[Stillinger-Weber (force field)] zinc monoselenide, under uniaxial strain of -1% in the [111] direction: energy relative to the unstrained cell = 0.548 meV/atom, uniaxial stress, positive in tension = -0.764 GPa
[DFT-PBE] lead(II) titanate in P4mm, at 8 gigapascals (remark: doubtful): electron effective mass = 0.73 m_e
[GW (G0W0@PBE)] antifluorite dimagnesium silicide: computed band gap = 0.59 eV [observed: band gap 0.77 eV (cubic)]
[DFT-PBEsol] rock-salt MgS in Fm-3m: shear modulus (Hill average) = 54.99 GPa, Young's modulus (Hill average) = 133.6 GPa, elastic constant C11 = 153.0 GPa, elastic constant C12 = 40.53 GPa, elastic constant C44 = 54.16 GPa
[DFT-PBE] Hg₃STe₂ in I-4m2: volume = 33.3 Å³/atom
[DFT-PBEsol] AlB2-type yttrium diboride, under biaxial strain of -0.75% in the (10-10) plane: lattice constant c = 3.792 Å, density = 5.236 g/cm³, mean distance to the nearest neighbour = 2.143 Å, shortest distance from B to its first shell of neighbours = 1.878 Å, longest distance from B to its first shell of neighbours = 1.902 Å, strain normal to the (10-10) plane = 0.275 % [observed: unstrained YB2 (AlB2 type, P6/mmm): density 5.07 g/cm³ (X-ray density); unstrained YB2 (P6/mmm): a = 3.304, c = 3.846 Å (diffraction)]
[MS2] Nb-Ru-Al compound NbRu₂Al in Fm-3m: density of states within about 0.2 eV of the Fermi level = 0.046 states/eV per atom
[PET-OMAD-S (machine-learned potential)] Sc-Ag-Rh compound Sc₂AgRh in P4/mmm: volume = 17.5 Å³/atom
[PBE+D3(BJ)] cadmium(II) telluride: hole mass (harmonic mean over directions) = 0.158 m_e [observed: hole mass 0.63 m_e]
[DFT-PBEsol] Ru₂GeTi in P4/mmm (remark: doubtful): density of states within about 0.2 eV of the Fermi level = 0.280 states/eV per atom
[DFT-r2SCAN] TiIrAl in I4mm (remark: without LO-TO splitting): highest zone-center phonon = 379 cm-1
[PET-OMAD-S (machine-learned potential)] La-Pb compound LaPb₃ in Pm-3m, at 4 gigapascals (remark: without LO-TO splitting): highest zone-center phonon = 122 cm-1
[DFT-r2SCAN] In₂NAs in R3m: lattice constant a = 3.887 Å, lattice constant c = 19.72 Å, density = 6.151 g/cm³, mean distance to the nearest neighbour = 2.297 Å
[DFT-PBEsol] Ti-Mo compound TiMo₂ in I4/mmm: elastic constant C13 = 127.8 GPa, elastic constant C33 = 344.1 GPa, elastic constant C44 = 73.20 GPa, Drude plasma energy (mean over directions) = 6.375 eV, Drude plasma energy (in the basal plane) = 7.105 eV, Drude plasma energy (along c) = 4.579 eV
[DFT-PBEsol] Al₄AsBi₃ in P-4m2: bulk modulus = 48 GPa
[PET-OMat-S (machine-learned potential)] alpha-rhombohedral elemental boron, under biaxial strain of -2% in the (0001) plane: mean lattice thermal conductivity at 300 K = 139.3 W/(m K), lattice thermal conductivity across the c axis at 300 K = 121.1 W/(m K), lattice thermal conductivity along the c axis at 300 K = 175.8 W/(m K), mean lattice thermal conductivity at 300 K with a single isotope of each element = 166.7 W/(m K) [observed: unstrained B (phase not stated): thermal conductivity 27 W/(m K) (300 K), thermal conductivity 27 W/(m K) (crystalline)]
[TPSS] rock-salt NaBr in Fm-3m: volume = 27.4 Å³/atom [observed: volume 26.65 Å³/atom (305 K, diffraction)]
[GW (G0W0@PBE)] GeSi₃ in P3m1, under biaxial strain of -1% in the (0001) plane: computed smallest direct gap = 1.486 eV
[DFT-PBE] zinc blende beryllium selenide in F-43m: computed band gap = 2.67 eV [observed: band gap 4.0 eV]
[DFT-r2SCAN] TaRhCo2 in P4/mmm: resistivity times mean free path, ρλ (mean over directions) = 10.85 10⁻¹⁶ Ω m², resistivity times mean free path, ρλ (in the basal plane) = 11.19 10⁻¹⁶ Ω m², resistivity times mean free path, ρλ (along c) = 10.23 10⁻¹⁶ Ω m², Poisson's ratio (Hill average) = 0.263, longitudinal speed of sound in a polycrystal = 6.032 km/s, transverse speed of sound in a polycrystal = 3.422 km/s
[DFT-HSE06] cadmium metaphosphate in P-31m: computed smallest direct gap = 6.665 eV
[DFT-PBEsol] zinc telluride: lattice constant a = 6.068 Å, density = 5.736 g/cm³, mean distance to the nearest neighbour = 2.628 Å, mean distance from Te to its 4 nearest neighbours = 2.628 Å [observed: a = 6.101 Å (zincblende, 298 K), density 5.7 g/cm³ (300 K)]
[DFT-PBE] C15 Rh₂La in Fd-3m: volume = 19.1 Å³/atom [observed: volume 18.49 Å³/atom (diffraction)]
[DFT-PBEsol] NaN3 in R-3m, at 5 GPa: lowest optical phonon at the zone centre (negative if imaginary) = 144.0 cm⁻¹